First-principles data

TiMo2Si6 in C222 was studied in DFT (PBEsol), where its average DOS within approximately ±0.2 eV of the Fermi level equals 0.388 states/eV per atom.
Mg3CdZn4Se8 in Pm was studied in mBJ, where its theoretical band gap equals 2.82 eV.
Within SevenNet-l3i5 (machine-learned potential), MgZnGe2O6 in R3 is found to have a V/N of 10.2 A^3/atom.
CsCl-type iron monoaluminide was studied in DFT (r2SCAN), where its magnetization M equals 0.91 Bohr magnetons per atom.
Within GFN1-xTB (tight binding), SnSi5Ge6 in Cm (+1.2% uniaxial strain along [100]) is found to have a V/N of 23.9 A^3/atom.
Within PBE+D3(BJ), indium(II) telluride (InTe) in C2/m (-1.5% biaxial strain in the (001) plane) (remark: doubtful: the gap is so narrow that the bands may be crossed or inverted) is found to have a theoretical band gap of 0.11 eV. In the lab, unstrained InTe (I4/mcm) shows a band gap of 0.22 eV (polycrystal, optical absorption).
Within DFT (PBE), a freestanding sheet of Al2SeS is found to have a formation energy per atom of -0.79 eV per atom.
AgAl in Pmmn (-1.2% biaxial strain in the (010) plane) was studied in PET-MAD-S 1.6 (machine-learned potential), where its lowest Γ-point phonon frequency excluding acoustic modes (imaginary reported as negative) equals 91.38 1/cm.
InGaS2 in P63mc (on the lattice of InGaSe2) was studied in GW (G₀W₀@PBE), where its theoretical band gap equals 1.23 eV.
Within PBE+D3(BJ), MgSn2ZnO4 in P4/nmm (at 1 GPa) is found to have a V/N of 14.3 A^3/atom.
Ti2AuCuSi4 in P-4m2 (at 15 GPa) was studied in optB86b-vdW, where its average DOS within approximately ±0.2 eV of the Fermi level equals 0.430 states/eV per atom.
AgBSi in P63/mmc was studied in DFT (LDA), where its formation energy per atom equals 0.41 eV per atom.
WSeTe in P-6m2 was studied in PBE0@PBE, where its theoretical band gap equals 1.77 eV.
Ge5HfN8 in Pm was studied in HSE06@PBE, where its theoretical band gap equals 2.87 eV.
LaYPt4Ge4 in P4mm (on the lattice of LaYPt4Si4) was studied in DFT (PBEsol), where its average nearest-neighbour interatomic distance equals 2.567 Å and its mean first-shell distance ⟨R⟩ for the Ge site equals 2.448 Å.
SiSn in P63/mmc was studied in DFT (r2SCAN), where its formation energy per atom equals 0.50 eV per atom.